First-principles data

formula & symmetry & case & theory & cell volume per atom [Å³/atom] & measured \\
\hline
rocksalt HfN & Fm$\bar{3}$m, cubic & 3 GPa & PET-OMAD-S (machine-learned potential) & 11.2 & HfN (Fm-3m) at ambient pressure: volume = 11.53 Å³/atom (diffraction) \\
shandite-type Ni$_{3}$Sn$_{2}$S$_{2}$ & - & - & PBEsol & 15.8 & volume = 16.19 Å³/atom (diffraction) \\
cubic LaH$_{2}$ & - & - & rSCAN & 15.1 & volume = 15.17 Å³/atom (diffraction) \\
TiSiC$_{2}$ & R3m, rhombohedral & - & PBEsol & 11.6 & - \\
VWSi & F-43m & - & r2SCAN & 17.0 & - \\
GaB$_{3}$P$_{4}$ & P$\bar{4}$3m, cubic & - & PET-OMAD-S (machine-learned potential) & 13.5 & - \\
NaAlGe & P4/nmm, tetragonal & - & PBEsol & 21.1 & volume = 21.46 Å³/atom (diffraction) \\
cubic V$_{3}$Si & - & 6 GPa & PBE & 12.6 & V3Si (Pm-3n) at ambient pressure: volume = 13.24 Å³/atom (diffraction) \\
body-centered cubic Rb & - & (111) in-plane biaxial strain of +2.4% & r2SCAN & 98.0 & unstrained Rb (Im-3m): volume = 88.23 Å³/atom (77 K, diffraction) \\
NbV & Pm$\bar{3}$m, cubic & - & BLYP & 16.5 & - \\
ε-TiH2 & I4/mmm & - & PET-OMAD-S (machine-learned potential) & 6.9 & volume = 7.25 Å³/atom (diffraction) \\
Sc2AlN3 & P-3m1 & - & PBEsol & 10.2 & - \\
antifluorite Li$_{2}$Se & Fm$\bar{3}$m, cubic & - & PBE & 18.2 & volume = 18.05 Å³/atom (diffraction) \\
β-LiAl & - & +1.5% uniaxial strain parallel to [111] & r2SCAN & 16.2 & - \\
RbLaO$_{2}$ & R$\bar{3}$m, rhombohedral & - & PET-OMAD-S (machine-learned potential) & 19.2 & volume = 19.82 Å³/atom (diffraction) \\
B1 BaS & - & - & PBE+D3 & 32.8 & volume = 32.58 Å³/atom (diffraction) \\
LiF & Fm-3m & +2% uniaxial strain along [001] & r2SCAN & 7.9 & unstrained LiF (Fm-3m): volume = 8.17 Å³/atom (diffraction) \\
phi-AgIn$_{2}$ & - & 4 GPa & revPBE & 22.4 & AgIn2 (I4/mcm) at ambient pressure: volume = 22.17 Å³/atom (diffraction) \\
face-centered tetragonal In & - & (001) in-plane biaxial strain of +0.5% & AM05 & 26.1 & unstrained In (I4/mmm): volume = 26.02 Å³/atom (diffraction) \\
LuAuGe & P63mc & +4.5% biaxial strain in the (0001) plane & PBEsol & 20.6 & unstrained LuAuGe (P63mc): volume = 19.68 Å³/atom (diffraction) \\
ZrOs & Pm-3m & - & revTPSS & 17.2 & volume = 17.37 Å³/atom (diffraction) \\
Au$_{5}$Ag & R32, rhombohedral & - & PBEsol & 17.0 & - \\
HfNbC$_{2}$ & R$\bar{3}$m, rhombohedral & - & r2SCAN & 11.8 & - \\
ordered Hg$_{0.5}$Cd$_{0.5}$Te & P$\bar{4}$m2, tetragonal & - & PET-OMAD-S (machine-learned potential) & 34.4 & - \\
Ni3InN & Pm-3m & - & r2SCAN & 11.3 & - \\
Cd$_{2}$HgSeTe$_{2}$ & I$\bar{4}$m2, tetragonal & - & r2SCAN & 33.2 & - \\
BaAlGeH & P3m1 & at 2 GPa & MS2 & 20.5 & BaAlGeH (P3m1) at ambient pressure: volume = 21.32 Å³/atom (300 K, diffraction) \\
rhombohedral perovskite KNbO$_{3}$ & - & 4 GPa & r²SCAN+rVV10 & 12.5 & KNbO3 (P4mm) at ambient pressure: volume = 12.98 Å³/atom (diffraction) \\
NaCl-type BaSe & - & - & PBEsol & 35.2 & volume = 35.94 Å³/atom (diffraction) \\
TaN & P-62m & - & PBE & 11.5 & volume = 11.34 Å³/atom (diffraction) \\
HfRuTi$_{2}$N$_{4}$ & P4mm, tetragonal & - & PBEsol & 10.0 & - \\
ordered Sc$_{0.5}$Al$_{0.5}$N & R$\bar{3}$m, rhombohedral & (0001) in-plane biaxial strain of +1.6% & LDA & 9.7 & - \\